DFT results

Cd$_3$InScO$_6$ [R3m] by PBEsol => D$_{calc}$ 6.098 g/cm^3, mean nearest-neighbor separation 2.155 Å, cell length a 3.520 Å, c-axis lattice parameter 45.15 Å, mean bond length between the Sc site and its 6 nearest neighbours 2.226 Å
ordered Ru$_2$Ge$_{0.5}$Si$_{0.5}$ [P-6m2] by PBEsol => D$_{calc}$ 10.44 g/cm^3, mean nearest-neighbor separation 2.480 Å, cell length a 4.203 Å, c-axis lattice parameter 5.250 Å, mean first-shell distance ⟨R⟩ for the Ru site 2.698 Å
VZr2S3Se3 [P3m1] by PBE+D3(BJ) => D$_{calc}$ 4.918 g/cm^3, mean nearest-neighbor separation 2.549 Å, cell length a 3.567 Å, c-axis lattice parameter 17.36 Å, mean bond length between the Zr site and its 6 nearest neighbours 2.570 Å
WSSe [P3m1] by PBE+D3(BJ) => D$_{calc}$ 8.742 g/cm^3, mean nearest-neighbor separation 2.463 Å, cell length a 3.221 Å, c-axis lattice parameter 24.94 Å, mean bond length between the W site and its 6 nearest neighbours 2.473 Å
CdPbSSe [P3m1] by PBE => D$_{calc}$ 5.504 g/cm^3, mean nearest-neighbor separation 2.719 Å, cell length a 4.359 Å, c-axis lattice parameter 15.79 Å, mean bond length between the Pb site and its 4 nearest neighbours 2.928 Å
Hf$_2$Zr$_2$C$_3$As [R-3m] by PBEsol => D$_{calc}$ 9.566 g/cm^3, mean nearest-neighbor separation 2.337 Å, cell length a 3.361 Å, c-axis lattice parameter 34.62 Å, mean bond length between the As site and its 6 nearest neighbours 2.716 Å
NaMoSe3 [Pm-3m] by LDA => D$_{calc}$ 4.997 g/cm^3, mean nearest-neighbor separation 2.657 Å, cell length a 4.908 Å, mean bond length between the Se site and its 2 nearest neighbours 2.454 Å
ordered Mg$_{1.5}$Zn$_{0.5}$SiO$_4$ [Pmc2$_1$] by PBEsol => D$_{calc}$ 3.674 g/cm^3, mean nearest-neighbor separation 1.763 Å, cell length a 5.998 Å, unit-cell edge length b 4.772 Å, c-axis lattice parameter 10.19 Å, mean bond length between the Zn site and its 6 nearest neighbours 2.150 Å
MgGaInO$_4$ [Imma] by PBEsol => D$_{calc}$ 5.561 g/cm^3, mean nearest-neighbor separation 2.024 Å, cell length a 6.059 Å, unit-cell edge length b 6.200 Å, c-axis lattice parameter 8.676 Å, mean bond length between the In site and its 6 nearest neighbours 2.157 Å
KLaSn$_2$O$_6$ [P4/mmm] by PBE => D$_{calc}$ 6.132 g/cm^3, mean nearest-neighbor separation 2.209 Å, cell length a 4.095 Å, mean bond length between the Sn site and its 6 nearest neighbours 2.069 Å
ordered Zn$_{0.25}$Cd$_{0.75}$S [Cm], P1 ordering, 46% unlike pairs by r2SCAN => D$_{calc}$ 4.620 g/cm^3, mean nearest-neighbor separation 2.429 Å, cell length a 13.29 Å, unit-cell edge length b 8.142 Å, c-axis lattice parameter 9.675 Å, interaxial angle β in the conventional cell 133.2 °
delta-TiH$_2$ by PBEsol => D$_{calc}$ 3.953 g/cm^3, mean nearest-neighbor separation 1.895 Å, cell length a 4.376 Å, mean bond length between the Ti site and its 8 nearest neighbours 1.895 Å; vs experiment: density = 3.752 g/cm³ (fcc), a = 4.46 Å (face-centered cubic, hydrogen-rich phase, composition presumed TiH2)
ilmenite-type ZnSnO$_3$ [R-3] by PBE => D$_{calc}$ 6.458 g/cm^3, mean nearest-neighbor separation 2.058 Å, cell length a 5.378 Å, c-axis lattice parameter 14.29 Å, shortest interatomic distance involving Sn 2.071 Å; vs experiment: a = 5.284, c = 14.091 Å (powder, X-ray diffraction)
RuCoPdSi6 [I4mm] by PBEsol => D$_{calc}$ 5.587 g/cm^3, mean nearest-neighbor separation 2.366 Å, cell length a 3.813 Å, c-axis lattice parameter 17.79 Å, mean bond length between the Pd site and its 8 nearest neighbours 2.498 Å
B2 CuPd, ε$_{biax}$ = +2% in the (001) plane by PBEsol => D$_{calc}$ 10.77 g/cm^3, mean nearest-neighbor separation 2.574 Å, minimum first-shell distance around Pd 2.574 Å, first-shell Pd bond distance (max.) 2.574 Å, strain perpendicular to the (001) plane -3.130 %
Li$_4$NbAu$_3$O$_8$ [C2/m] by PBEsol => D$_{calc}$ 7.602 g/cm^3, mean nearest-neighbor separation 2.036 Å, cell length a 11.53 Å, unit-cell edge length b 5.804 Å, c-axis lattice parameter 5.921 Å, interaxial angle β in the conventional cell 112.3 °